TiTaN2 [P63/mmc] | r2SCAN+rVV10 | volume per atom 10.0 Å³/atom
Lu4V3IrB16 [Pm] | HSE | volume per atom 9.8 Å³/atom
CePtSn [F-43m] | r²SCAN | volume per atom 25.0 Å³/atom; vs experiment: CePtSn (Pna21): volume = 23.07 Å³/atom (diffraction)
perovskite KMgH3 | r2SCAN+rVV10 | volume per atom 12.6 Å³/atom; vs experiment: volume = 13.04 Å³/atom (diffraction)
CsTbO2 [P63/mmc] | r2SCAN+rVV10 | volume per atom 18.4 Å³/atom
SrSe2 [P63/mmc] | optB86b-vdW | volume per atom 35.0 Å³/atom
CsZn2As2 [I4/mmm] | r²SCAN | volume per atom 25.7 Å³/atom
KNa5(PO4)2 [P21] | r²SCAN | volume per atom 14.1 Å³/atom
TlMnAlO5 [Pbam] | r2SCAN+U | volume per atom 10.6 Å³/atom
CuAu3Ga2Al2Te8 [P2/m] | r²SCAN | volume per atom 30.5 Å³/atom
Ru2GeSi [P21] | r²SCAN | volume per atom 13.7 Å³/atom
Ta8MoGa2Sn [P42/mmc] | r²SCAN | volume per atom 17.4 Å³/atom
Mg4Al2Te7 [Cc] | r²SCAN | volume per atom 33.5 Å³/atom
TiV2 [P-3m1] | r2SCAN+rVV10 | volume per atom 14.9 Å³/atom
Fe3Co2Ga3 [Cmmm] | r²SCAN | volume per atom 12.0 Å³/atom
Ca2LaNdO4 [Imma] | r²SCAN | volume per atom 15.1 Å³/atom
ZrNbCN [P63mc] | r²SCAN | volume per atom 11.7 Å³/atom
InSbS3 [R3m] | r2SCAN+rVV10 | volume per atom 23.3 Å³/atom
LuBiTi2O7 [Ima2] | r2SCAN+U | volume per atom 12.2 Å³/atom
Bi3Ir8Sb5Se5S3 [R3] | r²SCAN | volume per atom 20.0 Å³/atom
ScZrInN [P63mc] | r²SCAN | volume per atom 17.3 Å³/atom
BaLa3SbSi3O13 [P21] | r²SCAN | volume per atom 14.7 Å³/atom
KAu3SnSi2Te6 [P312] | r2SCAN+rVV10 | volume per atom 31.1 Å³/atom
ZnTi3O7 [Cc] | HSEsol | volume per atom 9.9 Å³/atom